1. PtSe2 (P-3m1, no. 164), at the r²SCAN equilibrium geometry: r2SCAN0 (remark: it relaxed far from the starting structure) calculated direct band gap 1.98 eV
2. AgAsSe2 (R-3m, no. 166): B3LYP cell parameter a 3.969 angstrom, c 20.274 angstrom; vs experiment: a = 3.915, c = 20.376 Å (diffraction)
3. cubic Laves phase LaAl2 (Fd-3m): HSEsol c33 157 GPa, c44 44.3 GPa, c66 44.3 GPa
4. rock-salt CaSe: vdW-DF-cx cell volume per atom 25.5 Å³ per atom
5. NaCl-type BaS: PBE0 E_f -2.35 eV/atom; vs experiment: formation enthalpy -460 kJ/mol (298 K)
6. monoclinic CuF2: vdW-DF2 (remark: in its own antiferromagnetic order) total magnetic moment per atom 0.00 μB/atom
7. KSi2P3 (C2/c): r²SCAN cell parameter a 10.172 angstrom, b lattice parameter 10.172 angstrom, c 21.117 angstrom, β 96.92 deg
8. K2CrO4 (Pnma): r²SCAN (remark: the highest polar mode's) zone-center transverse-optic mode frequency ωTO 976 cm-1
9. NaCl-type HoN: PBE cell parameter a 4.876 angstrom; vs experiment: a = 4.874 Å (diffraction)
10. Re2C (P63/mmc, no. 194): vdW-DF-cx bulk modulus B0 424 GPa; vs experiment: bulk modulus 375 GPa (single crystal, single-crystal XRD under compression)
11. hexagonal PtSn: rev-vdW-DF2 cell volume per atom 20.5 Å³ per atom; vs experiment: volume 19.78 Å³/atom (diffraction)
12. cubic ZnTe: PBEsol cell parameter a 6.068 angstrom; vs experiment: a = 6.103 Å (cubic)
13. D022 VNi3 (I4/mmm): optB88-vdW cell parameter a 3.522 angstrom, c 7.198 angstrom; vs experiment: a = 3.542, c = 7.173 Å (D022)
14. szomolnokite (FeSO4·H2O) (C2/c): revTPSS cell volume per atom 10.5 Å³ per atom; vs experiment: volume 10.12 Å³/atom (diffraction)
15. columbite MgNb2O6: r2SCAN+D3 ε∞ 4.57
16. jadarite (NaLiHSiB3O8): PBE isotropic shear modulus 34.8 GPa, isotropic Young's modulus 85.6 GPa, Poisson coefficient ν in the isotropic approximation 0.229, c11 117 GPa, c12 24.7 GPa, c13 10.4 GPa
17. L21 Ni2NbAl: vdW-DF3-opt2 total magnetic moment per atom 0.00 μB/atom
18. hexagonal Ce3Al: MS2 cell parameter a 6.690 angstrom, c 5.293 angstrom; vs experiment: a = 7.043, c = 5.451 Å (diffraction)
19. schreibersite (Fe3P): rVV10 cell volume per atom 11.3 Å³ per atom
20. MnAl2O4 spinel (Fd-3m, no. 227): HSEsol cell volume per atom 9.6 Å³ per atom
21. paraelectric SbSI: vdW-DF3-opt2, Reuss's bound, as under hydrostatic pressure bulk modulus B0 21 GPa
22. B2 TiRu (Pm-3m, no. 221): vdW-DF-cx cell volume per atom 14.2 Å³ per atom; vs experiment: volume 14.47 Å³/atom (diffraction)
23. niningerite (MgS): HSEsol cell volume per atom 17.2 Å³ per atom; vs experiment: volume 17.61 Å³/atom (diffraction)
24. Zr5Ge3 (P63/mcm, no. 193): PBE+D3 cell volume per atom 19.3 Å³ per atom